1. φ-AgIn2 (I4/mcm), +1.5% uniaxial strain along [110]: r2SCAN (remark: doubtful: the k-mesh, or the interpolation on it, may be too coarse) unit-cell edge length a 6.870 Å, c-axis length 5.715 Å, average Poisson strain -0.681 %; vs lab value: unstrained AgIn2 (CuAl2 type, I4/mcm): a = 6.883, c = 5.615 Å
2. Cl₆InLa (#15): HSE06+D3(BJ) calculated minimum direct energy gap 4.904 eV
3. Al₄As₄Bi₃In₃ (#160): SevenNet-0 (machine-learned potential) (remark: without LO-TO splitting) highest-frequency Γ mode without LO–TO splitting 320 cm-1
4. Fe₆GaGe (#187), -1% biaxial strain in the (0001) plane: WC net spin moment 1.6 μB per atom
5. C8H6N2O2Se4 (P-1): r²SCAN+D3(BJ) formation energy from the elements -0.1 eV atom⁻¹
6. Al8As3Sb5 (R3m), at 8 GPa: HSE06 volume per atom 24 Å³ per atom
7. BiCu₆Pd₂Sb (#187): PET-OMAD-S (machine-learned potential) formation energy from the elements 0.2 eV atom⁻¹
8. AgIrS₂ (#164): PBEsol electron band mass 0.23 m0
9. Fe₃Mn₄Ni (#139): PBEsol elastic stiffness coefficient c44 156.7 GPa, ν_VRH 0.306, polycrystalline longitudinal elastic wave velocity v_l 6.273 km s⁻¹, speed of sound (shear waves, polycrystal) 3.316 km s⁻¹, θ_D^el 497.6 K
10. FeWO4Cl (Pmmn), spins 90° spiral: HSE06 largest atomic spin magnetic moment 4.189 μB, relative energy ΔE (FM start = 0) -2.986 meV per Fe atom
11. Ca2AuN (Cmcm): PBEsol formation energy from the elements -0.8 eV atom⁻¹
12. CdGaGeInN₄ (#82), -1% uniaxial strain along [100]: MS0 volume per atom 13 Å³ per atom
13. IrLaLu₅Se₂ (#38): PBEsol (remark: without LO-TO splitting) highest-frequency Γ mode without LO–TO splitting 154 cm-1
14. B₃Hf₂Nb₂ (#12), on the lattice of Hf2Nb2C3: PBEsol N(E) within ~0.2 eV of E_F 0.493 states/eV per atom
15. C₃H₄I₂O₂ (#14): r²SCAN+D3(BJ) volume per atom 16 Å³ per atom; vs lab value: volume 16.35 Å³/atom (130 K, diffraction)
16. AgTi₂Zr₂ (#65): r2SCAN θ_D^el 311.6 K
17. MgSe₃Sn₂ (#12), Immm order: HSE06 calculated band gap 0.4 eV
18. AlNb₈ (#12): r2SCAN average Nb-site bond length (14 nearest neighbors) 3.039 Å
19. C₁₆H₄F₁₀N₄ (#2), at 2 GPa: MACE-MPA-0+D3(BJ) (machine-learned potential) volume per atom 10 Å³ per atom; vs lab value: C16H4F10N4 (P-1) at ambient pressure: volume 10.82 Å³/atom (100 K, diffraction)
20. MnN₂S₂ (#164): rSCAN (remark: doubtful: it includes the strain energy of another functional's geometry) formation energy from the elements -0.5 eV atom⁻¹
21. S₈TiVZr₂ (#164), at 2 GPa: PBEsol+DMFT maximum PM-phase persistent d-shell moment 0.918 μB, highest instantaneous on-site magnetic moment of the d electrons 1.914 μB, m*/m_band 1.805
22. Mn₅Si₃ (#193): r2SCAN unit-cell edge length a 6.678 Å, c-axis length 4.529 Å, density 6.816 g/cm^3, average distance from each atom to its closest neighbor 2.286 Å, shortest Mn–neighbor distance in the first coordination shell 2.264 Å, maximum distance from Mn to its first-shell neighbors 2.835 Å; vs lab value: a = 6.912, c = 4.812 Å, density 6.02 g/cm³ (X-ray)
23. NaHSe (Ama2): RPA@r²SCAN (remark: doubtful: it includes the strain energy of another functional's geometry) formation energy from the elements -0.7 eV atom⁻¹; vs lab value: NaHSe (II, R-3m): formation enthalpy -27.8 kcal/mol
24. In₇Te (#225), +1.5% uniaxial strain along [110]: r2SCAN (remark: doubtful: the k-mesh, or the interpolation on it, may be too coarse) volume per atom 28 Å³ per atom